compound  space group  system  method  remark  result  measured
Mn5Al2Si3  Pmmm  -  r2SCAN meta-GGA  -  net magnetic moment 0.0 μB per atom  -
Ti8Ta18Mn  Im-3m, no. 229  -  a learned potential, on a structure that the potential relaxed and DFT didn't  -  volume by a learned potential, on a structure that it relaxed and DFT didn't 17.54 Å³ per atom; formation energy by a learned potential, on a structure that it relaxed and DFT didn't 0.061 eV per atom; energy above rivals by a learned potential, on a structure that it relaxed and DFT didn't 76 meV per atom  -
BaB3C2N  C2/c, no. 15  -  r2SCAN meta-GGA  -  net magnetic moment 0.0 μB per atom  -
Ta2MoN5  C2, no. 5  no spin  r2SCAN meta-GGA  -  formation energy -0.9 eV per atom  -
Fe2MoO4  C2/m  start: HSE06  DFT (HSE06)  -  band gap of the HSE06 run from which G0W0 starts 1.75 eV  -
TiNi4P2  P4_2/mnm, no. 136  -  r2SCAN meta-GGA  -  density 7.10 g/cm³; energy above competing phases 14 meV/atom; cohesive energy 5.01 eV/atom; states at Fermi level 0.73 per eV per atom  -
Fe4F13  R3, no. 146  -  r2SCAN+U  -  shear modulus 27 GPa; Young's modulus 59 GPa  -
Hf3ZnC2  P6_3/mmc, no. 194  -  r2SCAN meta-GGA  -  formation energy -0.8 eV per atom  -
TiAgAu2P5  Pm, no. 6  -  r2SCAN+rVV10  -  volume 17 Å³ per atom  -
(203)-oriented Co2Rh surface  Pnma, no. 62  -  r2SCAN meta-GGA  -  surface energy 2.2 J/m²  -
CaCuMn2Tc4O12  Immm  -  r2SCAN+U  -  net magnetic moment 0.0 μB per atom  -
Mn2FeCuN  P4/mmm, no. 123  -  r2SCAN meta-GGA  the magnetic order is undecided  net magnetic moment 1.9 μB per atom  -
(100)-oriented Ni2Pd4In surface  Cmmm, no. 65  -  DFT (PBEsol)  -  work function 4.9 eV  -
HgI2  P-3m1  -  HSE06 hybrid DFT  -  computed band gap 2.0 eV  HgI2 (tetragonal, P42/nmc): band gap 2.13 eV (298 K)
Co3Ag3Sb4  P1  -  r2SCAN+rVV10  -  net magnetic moment 0.0 μB per atom  -
YGe3N5  C2, no. 5  -  r2SCAN meta-GGA  -  density 5.27 g/cm³; energy above competing phases 61 meV/atom; cohesive energy 4.91 eV/atom  -
TiCu5  F-43m, no. 216  -  the RPA on formation and cohesion (on r2SCAN's orbitals)  -  cohesive energy by the RPA 3.48 eV per atom  -
NaCuNi3O8  R-3m, no. 166  -  r2SCAN+U  -  bulk modulus 66 GPa  -
MgPd5P4  Pmm2, no. 25  -  r2SCAN+rVV10  -  net magnetic moment 0.0 μB per atom  -
Zn2In2S5  P3m1, no. 156  -  r2SCAN+rVV10  -  volume 22 Å³ per atom  Zn2In2S5 (R3m): volume 22.00 Å³/atom (diffraction)
ZrCoPd2  P3m1, no. 156  -  r2SCAN meta-GGA  the magnetic order is undecided  largest atomic moment 1.47 μB; magnetisation 0.18 T; size of the spin polarisation at Fermi level 48 %; lead of parallel spins over the best other order 0.0 meV per magnetic atom  -
BeP2  I4_1/amd, no. 141  -  r2SCAN meta-GGA  -  net magnetic moment 0.0 μB per atom  -
ScZn2Ga  P4/mmm, no. 123  -  r2SCAN meta-GGA  -  net magnetic moment 0.0 μB per atom  -
Ni4SbAs3  P-3m1  -  DFT (PBEsol)  -  volume 15 Å³ per atom  -
PdRu2O4  P-1, no. 2  -  r2SCAN meta-GGA  -  net magnetic moment 0.0 μB per atom  -
PbCu2O4  I4_1/a, no. 88  -  r2SCAN+U  -  volume 11 Å³ per atom  -
PtAlNbO6  P2/m  -  r2SCAN meta-GGA  -  formation energy -2.2 eV per atom  -
Ba2TiSiP4  C2/m, no. 12  -  r2SCAN meta-GGA  -  volume 26 Å³ per atom  -
NaCdAs  P4/nmm, no. 129  -  r2SCAN meta-GGA  -  density 4.94 g/cm³; energy above competing phases 24 meV/atom; cohesive energy 2.16 eV/atom  -
Al4SiC2  P3  -  r2SCAN meta-GGA  -  density 2.84 g/cm³; energy above competing phases 108 meV/atom; cohesive energy 4.95 eV/atom; states at Fermi level 0.15 per eV per atom  -
MgZr2SnO6  P21/c  -  r2SCAN+rVV10  -  net magnetic moment 0.0 μB per atom  -
TcO3  Pm-3m, no. 221  -  r2SCAN meta-GGA  -  volume 13 Å³ per atom  -